First-principles data

γ-tellurium dioxide (No. 19), -1.2% uniaxial strain parallel to [100]
functional: AM05
volume: 15.7 Å³ per atom
experiment: unstrained TeO2 (P212121): volume 15.23 Å³/atom (diffraction)

palladium monogermanide (PdGe) (No. 198), pressure: 5 GPa
functional: vdW-DF3-opt2
volume: 15.3 Å³ per atom
experiment: PdGe (Pnma) at ambient pressure: volume 15.75 Å³/atom (diffraction)

MnP-type NiSi (Pnma), -2% uniaxial strain along [100]
functional: HSE12
volume: 11.6 Å³ per atom
experiment: unstrained NiSi (Pnma): volume 12.15 Å³/atom (diffraction)

Mg2LaYZn4In2 (C222)
functional: GGA-PBEsol
volume: 21.1 Å³ per atom

CuBS2 (No. 122)
functional: PET-MAD-S 1.6+D3(BJ) (machine-learned potential)
volume: 13.9 Å³ per atom

BaSe3 (P-421m)
functional: PET-MAD-S 1.6 (machine-learned potential)
volume: 28.8 Å³ per atom
experiment: volume 28.15 Å³/atom (diffraction)

V3B4 (No. 71)
functional: SevenNet-l3i5 (machine-learned potential)
volume: 8.6 Å³ per atom
experiment: volume 8.62 Å³/atom (295 K, diffraction)

RbSnSb (R3m)
functional: HSE06
volume: 39.2 Å³ per atom

RhAg2CuAl4 (P3m1)
functional: GGA-PBEsol
volume: 15.4 Å³ per atom

Co2VSi3 (No. 115)
functional: AM05
volume: 12.7 Å³ per atom

ZrNbGaC (No. 187)
functional: HISS
volume: 15.3 Å³ per atom

alpha-VIr
functional: r2SCAN+SOC
volume: 13.6 Å³ per atom
experiment: volume 13.67 Å³/atom (diffraction)